crystal, symmetry, case, method, remark, result, expt.
NbW₂MoS₈, P3m1, -, GFN1-xTB (tight binding), -, density of states within about 0.4 eV of the Fermi level 0.257 states/eV per atom, -
MnFePtNi, Pmmm, +1.6% uniaxial strain along [100], PBE, -, "density of states within about 0.2 eV of the Fermi level 1.112 states/eV per atom; spin polarisation near the Fermi level -36.40 %; largest spin moment on one atom 3.311 μB; energy relative to the unstrained cell 1.463 meV/atom; uniaxial stress, positive in tension 2.306 GPa", -
YLuTa₂O₈, C2, "ε_biax = +2.4% in the (001) plane, all other strains zero", r2SCAN, -, mean distance to the nearest neighbour 1.970 Å; shortest distance from Y to its first shell of neighbours 2.332 Å; longest distance from Y to its first shell of neighbours 2.490 Å, -
HfFe₆Si₆, P6/mmm, -, PBE, not the ground state, volume 12.4 Å³ per atom, -
ordered HfSnS₃.₅Te₀.₅, Cm, -, r2SCAN, -, volume 24.7 Å³ per atom, -
BaHg, Pm3̄m, -, PBEsol, -, density 8.241 g/cm³; mean distance to the nearest neighbour 3.536 Å; lattice constant a 4.083 Å; mean distance from the Ba site to its 8 nearest neighbours 3.536 Å, a = 4.133 Å (CsCl type)
Al₂O₃ (alumina), R3̄, "[11̄00], [0001] shear strain component = +4.5%", PBEsol, -, computed smallest direct gap 5.680 eV, "unstrained Al2O3 (α (sapphire), R-3c): band gap 8.8 eV"
CsCl-type LiPb, -, -3.6% uniaxial deformation along [110], revPBE, -, volume 23.3 Å³ per atom, unstrained LiPb (Pm-3m): volume 21.84 Å³/atom (diffraction)
ordered In₀.₅Ga₁.₅O₃, Cm, "(010) biaxial strain, ε = -3%", LDA, doubtful, hole mass (harmonic mean over directions) 0.812 m_e, -
Pd₃CoB₄, Pm, in the unit cell of Fe₃CoB₄, WC, -, density of states within about 0.2 eV of the Fermi level 0.407 states/eV per atom, -
ordered Ge₁.₅Si₁.₅N₄, C2, -, GLLB-SC, -, electron effective mass 0.36 electron masses, -
ordered In₀.₅Al₀.₅BN₂, Pm, -, PBE, -, electron effective mass 0.32 electron masses, -
FeCo2S4, Fd-3m, -, MACE-MPA-0 (machine-learned potential), without LO-TO splitting, highest zone-center phonon 370 cm⁻¹, -
FeS (iron(II) sulfide), P6₃/mmc, -, PET-OMat-S (machine-learned potential), -, volume 12.2 Å³ per atom, "FeS (P-62c): volume 15.08 Å³/atom (294 K, diffraction)"
Li₂InFeS₄, F222, -, PBE, -, magnetic moment 0.00 μB per atom, -
MoP2, C2/m, -2% uniaxial strain along [010], PBEsol, -, longest distance from P to its first shell of neighbours 2.776 Å; mean transverse strain 0.346 %, -
Li₂BiNbSe₆, P4/m, under 1 GPa, LDA, -, density of states within about 0.2 eV of the Fermi level 0.357 states/eV per atom, -
Mn₃PtCu₂Al₆, P2/m, under 4.5 GPa, PBE, -, computed band gap 0.00 eV, -
cubic lead titanate, Pm3̄m, under 2.5 GPa, GLLB-SC, -, computed band gap 3.08 eV, -
cubic SrTiO3, Pm-3m, +1.5% uniaxial strain along [001], PW91, -, computed band gap 1.77 eV, unstrained SrTiO3 (Pm-3m): band gap 3.2 eV (bulk)
Cu5S2Se2Te, R3m, -, PBE, -, density of states within about 0.2 eV of the Fermi level 0.841 states/eV per atom, -
ordered Cs₀.₅Rb₀.₅Fe₂As₂, Cmmm, -, LDA, doubtful: it includes the strain energy of another functional's geometry, formation energy -0.36 eV per atom, -
RuNiAl₂, P4/mmm, -0.5% uniaxial deformation along [100], PET-OMat-S (machine-learned potential), -, volume 12.8 Å³ per atom, -
Ge3C, P-6m2, -, r2SCAN, -, density of states within about 0.2 eV of the Fermi level 0.177 states/eV per atom, -